First-principles data

## HfTaGe [P4/nmm]
PET-OMAD-S (machine-learned potential) results
cell volume per atom: 17.9 Å^3/atom

## KAg2SbSe4 [I-42m]
PET-OMat-S (machine-learned potential) results
cell volume per atom: 30.3 Å^3/atom

## γ-CuBr, at 0.5 GPa
r²SCAN results
cell volume per atom: 22.4 Å^3/atom
measured: CuBr (F-43m) at ambient pressure: volume = 23.09 Å³/atom (diffraction)

## Y3Zr3SbAs5 [Cm]
HSE12 results
cell volume per atom: 22.7 Å^3/atom

## RbIn2TlSe4 [P-6m2]
PBEsol results
cell volume per atom: 27.1 Å^3/atom

## Sc3NiCu2 [Cmmm], -1.5% biaxial strain in the (001) plane
PET-OMat-S (machine-learned potential) results
cell volume per atom: 16.5 Å^3/atom

## ZrIr2Zn [P4/mmm], +0.75% biaxial strain in the (110) plane
r²SCAN+SOC results
cell volume per atom: 15.7 Å^3/atom

## Sc2CSe [P63/mmc]
HSE06 results
cell volume per atom: 16.3 Å^3/atom